Computed values

Compound  Symmetry  System  Functional  Remark  Result  lab value
La₂Pt₃Sn₅  Ibam  -  r2SCAN meta-GGA  -  E_form -0.9 eV/atom  -
NbSe2  P63/mmc  -  vdW-DF-cx  -  V/N 21 A^3/atom  volume 21.44 Å³/atom (diffraction)
CaAg₂Al₃  P6/mmm  -  GGA-PBEsol  -  ρ 4.93 g/cc; energy above the convex hull of competing phases -27 meV/atom; total density of states (TDOS) at E_F 0.27 per eV per atom  -
Ba₂SrTeO₆  R-3  -  G0W0 from r²SCAN (with r²SCAN's spin-orbit coupling added)  -  theoretical min. direct gap (G0W0, incl. SOC) 6.18 eV; smallest vertical gap minus band gap by single-shot GW including spin-orbit effects 0.12 eV  -
BaNd₂NiO₅  Immm  -  HSE06 hybrid DFT  4f levels left out  theoretical minimum direct band gap 3.67 eV  -
ZrTi₂Ga₄  I4/mmm  (101) slab  PET-MAD, on structures that it relaxed and DFT didn't  on (101), next to Ga, Ti and Zr  E_ads(dissociated N₂, adjacent fragments, MLIP//MLIP) -2.19 eV  -
Bi₂Sn₃Te₆  R-3m  (0001) slab  the study of adsorption in HSE06 (starting from r²SCAN+rVV10's structures)  -  ΔE_H* (HSE06) 1.25 eV  -
Ti₂Ta₄Nb₅  P-1  -  r²SCAN+rVV10  -  Wulff shape elongation 1.02; flatness of the Wulff polyhedron 1.01; Wulff-averaged surface energy 2.609 J/m²; energy of formation of a 5 nm nanocrystal 0.387 eV/atom; sphericity of the Wulff shape 0.94  -